* tin monosulfide in Ama2: r²SCAN+rVV10 E_f -0.5 eV atom⁻¹; vs observed: SnS (Pnma): formation enthalpy -100 kJ/mol